Simulation summary

| Crystal | Space group | System | observed | Method | Result |
|---|---|---|---|---|---|
| H6O10SrS2 | No. 148 | - | - | an optimally tuned hybrid (PBE-based) | tuned fraction of short-range exact exchange 40.1 %; spread of the Wannier function used for tuning 3.17 Å² |
| Li3Pd2Ag4Al3 | I4/mmm | - | - | DFT-r2SCAN | E_form -0.41 eV per atom |
| CuS8 | No. 18 | - | - | DFT-PBE | ρ 1.95 g/cm³; signed distance to the hull of all other phases (positive above) 42 meV per atom; atomisation energy per atom 3.11 eV per atom; N(E_F) 0.19 per eV per atom |
| ZrNiAl-type SnPtLa | - | - | SnPtLa (Pnma): volume = 23.63 Å³/atom (diffraction) | DFT-r2SCAN | cell volume per atom 23.9 Å^3/atom |
| FeCrCl2F4 | P42nm | - | - | r2SCAN+U | maximum local magnetic moment 4.01 Bohr magnetons; saturation magnetic polarisation J_s 0.20 T; ferromagnetic stabilization energy relative to the lowest competing magnetic order -22.6 meV per magnetic atom |
| Li3MnCN3 | No. 129 | - | - | r2SCAN+rVV10 | cell volume per atom 10.1 Å^3/atom |
| BeMg2Se3 | No. 44 | - | - | DFT-r2SCAN | E_form -1.24 eV per atom |
| VF2 (vanadium(II) fluoride) | No. 141 | bands: r2scan | - | constrained RPA (on r2SCAN's bands without spin) | constrained-RPA on-site interaction U for the frontier d manifold 7.0 eV; on-site exchange interaction J of the frontier d bands in the constrained random-phase approximation 0.52 eV; cRPA U/W ratio of the frontier d bands 4.66; ratio of the intersite electron-transfer energy cost to the hopping-induced orbital broadening 7.36 |
| scheelite-type calcium tungstate | - | - | - | DD-r2SCANH with spin-orbit coupling | calculated VBM–CBM gap 6.98 eV |
| RhTeCl | No. 186 | - | - | r2SCAN+rVV10 | net spin moment 0.00 μB per atom |
| NiMgRb2Br6 | No. 123 | - | - | r2SCAN+rVV10 | E_form -1.50 eV per atom |
| CuAg2SbS3 | No. 9 | - | - | DFT-HSE06 | calculated smallest direct gap 1.92 eV |
| Ni2FeSe4 | C2/m | - | - | DFT-r2SCAN | maximum local magnetic moment 3.31 Bohr magnetons; saturation magnetic polarisation J_s 0.16 T; magnitude of the spin polarisation P at the Fermi energy 62 %; ferromagnetic stabilization energy relative to the lowest competing magnetic order 25 meV per magnetic atom |
| As4O9F2 | No. 87 | - | - | r2SCAN+D4 | cell volume per atom 13.4 Å^3/atom |
| Pu2C3-type lanthanum sesquicarbide | - | - | - | DFT-r2SCAN | net spin moment 0.00 μB per atom |
| Yb2O3 | R-3c | U: 5, valence: 3 | - | r2SCAN+U, with Yb³⁺ and U = 5 eV | r2SCAN+U band gap including 4f electrons 3.30 eV |